Computed values

r²SCAN gives rock-salt CrN (Fm-3m) a net moment of 1.47 μB per atom.
r²SCAN predicts that Co2Ni2GePb (P4mm) has a net moment of 0.26 μB per atom.
optB88-vdW predicts that Y2CoCuC (P4/mmm) (on the lattice of Y2CoPdC) has a net moment of 0.00 μB per atom.
r²SCAN+rVV10 gives Fe2CoGe (C2/m) a net moment of 1.80 μB per atom. In experiments on Fe2CoGe (F-43m), the saturation moment per atom is 1.35 μB (polycrystal, 5 K, SQUID magnetometry at 5 T).
MS1 gives Mg2VO3 (C2/m) a net moment of 0.00 μB per atom.
BEEF-vdW gives Mg3Ru2Ag (P4/mmm) a net moment of 0.26 μB per atom.
vdW-DF-C09 gives CuAl2-type FeSn2 (remark: not the ground state) a net moment of 0.56 μB per atom.
AM05 predicts that VRh (Pm-3m) (on the lattice of VCo) has a net moment of 0.62 μB per atom.
PBEsol+SOC predicts that NaRuPb2O6 (R3) has a net moment of 0.12 μB per atom.
GGA-PBEsol predicts that FeCo2AlC (P4/mmm) (+2% biaxial strain in the (100) plane) has a net moment of 0.20 μB per atom.
GGA-PBEsol predicts that ErAlO3 (R-3c) has a net moment of 0.60 μB per atom.
GGA-PBEsol gives LaCoAs (I4_1md) a net moment of 0.05 μB per atom.
WC predicts that MnPd2In (Fm-3m) (-0.75% biaxial strain in the (001) plane) has a net moment of 1.05 μB per atom.
PBEsol+SOC predicts that La2MnO4 (I4/mmm) (at 16 GPa) has a net moment of 0.00 μB per atom.
LDA gives CsCl-type FeAl a net moment of 0.35 μB per atom.
HSE06 predicts that Zr2VMn (R-3m) has a net moment of 0.96 μB per atom.